{"compound": "Ga2Sn2S5", "space_group": "Pna21", "system": "on the r2SCAN structure", "method": "PBE0", "theoretical least direct gap [eV]": 3.02}
{"compound": "sulvanite Cu3VS4", "system": "on the r2SCAN structure", "method": "DD-RSH-CAM with spin-orbit coupling", "theoretical band gap [eV]": 2.6, "experiment": "optical gap 1.3 eV (at an unstated temperature, by infrared absorption)"}
{"compound": "rutile TiO2", "space_group": "P42/mnm", "method": "DFT (r2SCAN)", "volume [Å³ per atom]": 10, "experiment": "volume 10.39 Å³/atom (diffraction)"}
{"compound": "marcasite-type iron diselenide", "space_group": "Pnnm", "method": "PBE+D3", "formation energy [eV per atom]": -0.4, "experiment": "formation enthalpy -108.7 kJ/mol (298 K)"}
{"compound": "La3Te4", "space_group": "I-43d", "method": "DFT (LDA)", "longitudinal speed of sound [km/s]": 3.80, "transverse speed of sound [km/s]": 2.08, "Debye temperature [K]": 221, "experiment": "Debye temperature 205 K (calorimetric, low-temperature heat capacity)"}
{"compound": "cubic caesium lead chloride", "space_group": "Pm-3m", "method": "vdW-DF-cx", "theoretical least direct gap [eV]": 2.01}
{"compound": "CrB", "space_group": "Cmcm", "method": "BEEF-vdW", "spin moment of Cr [μB]": 0.00}
{"compound": "SrBi2O6", "space_group": "P-31m", "method": "vdW-DF2", "lattice constant a [Å]": 5.778, "lattice constant c [Å]": 5.405, "experiment": "a = 5.541, c = 5.34 Å (diffraction)"}